In the lab, unstrained ZnO (P63mc) shows a volume of 11.80 Å³/atom (diffraction). At the PET-MAD-S 1.6 (machine-learned potential) level, ZnO (+2.4% (0001) biaxial strain) shows an atomic volume of 12.1 Å³ per atom.

At the PBEsol level, CaCd2As2 (P-3m1) shows a softest optical mode frequency at q = 0 (negative if unstable) of 63.76 cm^-1, a mean κ_lat (T = 300 K) of 2.468 W m⁻¹ K⁻¹, a lattice thermal conductivity κ_⊥ (normal to c) at 300 K of 2.680 W m⁻¹ K⁻¹, a c-axis component of the lattice thermal conductivity tensor at 300 K of 2.045 W m⁻¹ K⁻¹ and an isotopically pure lattice thermal conductivity κ_pure at 300 K, averaged over x, y and z of 2.482 W m⁻¹ K⁻¹.

At the PBEsol level, CsAu (Pm-3m) (P = 4.5 GPa) shows a Poisson's ratio (Hill) of 0.362.

At the HSE06@PBE level, Na3As-type Na3P (-1% (0001) biaxial strain) shows a theoretical minimum direct band gap of 1.191 eV.

When unstrained SiO2 (hexagonal quartz-like) is measured, the density is 2.65 g/cm³. When unstrained SiO2 (β-cristobalite, I-42d) is measured, a = 5.07, c = 7.17 Å. At the r²SCAN level, β-cristobalite SiO2 (I-42d) (+0.75% (001) biaxial strain) shows a unit-cell parameter a of 5.002 Å, a length of lattice vector c of 7.306 Å, a ρ_calc of 2.183 g/cm3, an average distance from each atom to its closest neighbor of 1.613 Å, a minimum first-shell distance around Si of 1.613 Å and a maximum first-shell bond length around silicon of 1.613 Å.

At the r²SCAN level, Zr2VCN2 (P3m1) shows an atomic volume of 11.2 Å³ per atom.

At the optB86b-vdW level, NbVC (P3m1) shows an atomic volume of 12.5 Å³ per atom.

Experimentally, ReO3 (Pm-3m) has a plasma energy of 5.5 eV (by Drude analysis of optical data, on a bulk sample). According to rev-vdW-DF2, cubic ReO3 (+2.4% (001) biaxial strain) has an average electron speed at the Fermi level of 7.933 10⁵ m/s, a Drude plasma energy ħω_p averaged over directions of 5.396 eV, a basal-plane Drude plasma energy ħω_p of 5.337 eV, an intraband plasma energy for polarisation parallel to the c axis of 5.512 eV, a ρ_0λ averaged over transport directions of 13.67 10⁻¹⁶ Ω m² and a ρλ figure of merit for basal-plane transport of 13.69 10⁻¹⁶ Ω m².

According to LDA, SiTaC2 (R-3m) has a DOS within ~0.2 eV of E_F of 0.263 states/eV per atom, an average electron speed at the Fermi level of 6.658 10⁵ m/s, a Drude plasma energy ħω_p averaged over directions of 5.806 eV, a basal-plane Drude plasma energy ħω_p of 5.507 eV, an intraband plasma energy for polarisation parallel to the c axis of 6.363 eV and a ρ_0λ averaged over transport directions of 10.50 10⁻¹⁶ Ω m².

At the PBE+D3(BJ) level, 2H-SnS2 (P-3m1) (-1.5% uniaxial strain along [1-100]) shows a Hill-averaged shear modulus G_H of 23.29 GPa, an aggregate Young's modulus Y (VRH) of 57.71 GPa, a total energy per atom referenced to zero strain of 1.921 meV atom⁻¹, a uniaxial stress (+ tensile, − compressive) of -1.662 GPa and a Poisson's ratio (Hill) of 0.239.

At the PBEsol level, HfRuPdSi2 (I-4m2) shows a ρ(300 K) of 22.1 uOhm cm.

According to WC, W has a DOS within ~0.2 eV of E_F of 0.454 states/eV per atom and an average electron speed at the Fermi level of 8.261 10⁵ m/s.

Experiment gives Ca3NSb (Pm-3m) a volume of 22.87 Å³/atom (diffraction). At the PET-MAD-S 1.6 (machine-learned potential) level, antiperovskite Ca3NSb shows an atomic volume of 22.7 Å³ per atom.

At the MACE-MPA-0 (machine-learned potential) level, Zr2RuC (P63/mmc) shows a ΔE_f of -0.51 eV per atom.

At the RPBE+D3 level, hcp Cd (+1.5% (10-10) biaxial strain) shows an average electron speed at the Fermi level of 11.68 10⁵ m/s and a half-trace of the in-plane stress tensor (compression negative) of 1.086 GPa.

Experimentally, Rb0.75K0.25Cl (alloy, rock salt, Fm-3m) has a bulk modulus of 16.49 GPa (single crystal, 300 K, adiabatic, resonance). At the PBE level, ordered Rb0.75K0.25Cl (Pm-3m) shows a B_0 of 16 GPa.